Computed values

Q: What does vdW-DF3-opt2 give for MgIrGa (I4mm) (+1% (001) biaxial strain)?
A: The atomic volume is 15.3 Å³/atom.

Q: What does r2SCAN meta-GGA give for Cu2AlGaTe4 (I-4)?
A: The atomic volume is 27.4 Å³/atom.

Q: What does HSE12s give for CsRbGeF4Br2 (I-4m2)?
A: The atomic volume is 27.5 Å³/atom.

Task: estimate the PET-MAD-S 1.6 (machine-learned potential) result for Zn2GeSiN4 (I-4) (-3% (001) biaxial strain).
Answer: atomic volume 10.4 Å³/atom

Q: What does MS-B86bl give for K2NaAsBr2Cl4 (I4/mmm)?
A: The atomic volume is 31.7 Å³/atom.

Q: What does rev-vdW-DF2 give for Ti2Rh (I4/mmm)?
A: The atomic volume is 15.2 Å³/atom.

Q: What does HSEsol give for MgNbCo2 (P4/mmm)?
A: The atomic volume is 14.7 Å³/atom.

Task: estimate the DFT (PBEsol) result for ordered Ti0.25Hf0.25Zr0.5 (P4/mmm).
Answer: atomic volume 20.7 Å³/atom

Task: estimate the HSE06 hybrid DFT result for CaBiN (Pmmn).
Answer: atomic volume 21.8 Å³/atom

Q: What does PET-OMat-S (machine-learned potential) give for B2NP (Pmn21) (-0.75% uniaxial strain along [010])?
A: The atomic volume is 8.6 Å³/atom.

Task: estimate the r2SCAN meta-GGA result for cubic tin monotelluride.
Answer: atomic volume 32.3 Å³/atom
When it is measured, the volume is 31.45 Å³/atom (diffraction).

Task: estimate the DFT-LDA result for ScGa3Al4N8 (P3m1).
Answer: atomic volume 11.2 Å³/atom